Within PET-MAD-S 1.6 (machine-learned potential), GeSi7 (#115) (biaxially strained by -1% in the (001) plane) is found to have an average volume per atom of 20.2 A^3/atom.
A freestanding sheet of PbMnCl2I2 was studied in PBEsol+U, where its largest local spin magnetic moment μ_spin equals 4.631 Bohr magnetons.
CoNiSi4 (#123) (biaxially strained by -1.5% in the (001) plane) was studied in GFN1-xTB (tight binding), where its ΔE vs. the undeformed cell equals 2.435 meV atom⁻¹ and its mean biaxial stress (tension positive) equals -1.674 GPa.
Ge2Si5C5 (Cm) was studied in PBE, where its DOS near EF (about ±0.4 eV) equals 0.289 states/eV per atom.
Within PBE, GaBP2 (P-4m2) (-1% biaxial strain in the (001) plane) is found to have an average volume per atom of 15.7 A^3/atom.
HfNb3N4 (#25) (under biaxial strain of +1.5% in the (010) plane, other dimensions fixed) was studied in PBEsol, where its mean nearest-neighbor separation equals 2.214 Å, its shortest N nearest-neighbour distance equals 2.199 Å and its longest N bond length in the first coordination shell equals 2.247 Å.
bismuth(III) selenide (#62) (external pressure of 6 GPa) was studied in LDA, where its average volume per atom equals 23.9 A^3/atom. Measurements on Bi2Se3 (Pnma) at ambient pressure find a volume of 28.11 Å³/atom (diffraction).
CsCl-type nickel monoaluminide (biaxially strained by +1% in the (001) plane) was studied in PBE, where its average volume per atom equals 12.2 A^3/atom. Measurements on unstrained NiAl (Pm-3m) find a volume of 11.96 Å³/atom (diffraction).
Li3BiO4 (#31) was studied in HSEsol, where its calculated direct gap Eg,dir equals 2.762 eV.
HfGeSiO6 (P2) was studied in PBE, where its ⟨dNN⟩ (Hf site, 4-fold coordination) equals 1.952 Å.
Within LDA, CdCl2-type nickel(II) chloride (#166) is found to have a calculated VBM–CBM gap of 0.54 eV. When NiCl2 (R-3m) is measured, the band gap is 4.7 eV.
ScAlN2 (P4/mmm) was studied in rSCAN, where its average volume per atom equals 10.0 A^3/atom.
Within LDA, FeIr3 (#221) (remark: doubtful) is found to have an average volume per atom of 12.8 A^3/atom.
Within LDA, Hf3CN2 (#12) is found to have a DOS near EF (about ±0.4 eV) of 0.250 states/eV per atom.
Fe4CoPd (#6) was studied in PW91 (remark: doubtful: it includes the strain energy of another functional's geometry), where its formation energy per atom equals 0.05 eV atom⁻¹.
CdZn2S3 (#156) (uniaxial strain ε = -3% along [11-20]) was studied in PBE, where its average transverse strain equals 0.881 %.
LuBi2 (Cmce) was studied in MACE-MPA-0 (machine-learned potential) (remark: without LO-TO splitting), where its highest Γ-point phonon frequency equals 92 cm-1.
Within CHGNet 0.3.0 (machine-learned potential), Fe6SnAs (#187) (biaxially strained by -1% in the (0001) plane) is found to have a ΔE vs. the undeformed cell of 1.011 meV atom⁻¹ and a mean biaxial stress (tension positive) of -1.397 GPa.
Mn3TeO6 (R3) was studied in PBEsol (remark: doubtful), where its DOS near EF (about ±0.2 eV) equals 0.088 states/eV per atom and its electron spin polarization in an energy window around EF equals -50.11 %.
Within PBEsol, Sc3Ga2N5 (C2/m) (-2.25% biaxial strain in the (001) plane) is found to have a me* of 0.41 m_e.
Li4FeAl3O8 (#166) was studied in PBE+U, where its average volume per atom equals 8.6 A^3/atom.
Within PBE+D3(BJ), Bi4Se3Te3 (#6) (biaxially strained by +0.5% in the (001) plane) (remark: doubtful: the k-points may have missed a band edge, or a crossing of bands) is found to have a calculated VBM–CBM gap of 0.67 eV.
Sc3In2N5 (#139) was studied in PET-OMat-S (machine-learned potential), where its G_Hill equals 115.5 GPa, its E_VRH equals 285.6 GPa, its elastic tensor component C11 equals 362.8 GPa, its elastic tensor component C12 equals 64.42 GPa, its elastic tensor component C13 equals 121.5 GPa and its elastic tensor component C33 equals 281.8 GPa.
Within BLYP, PbSrIr2O6 (#187) is found to have a DOS near EF (about ±0.2 eV) of 0.479 states/eV per atom.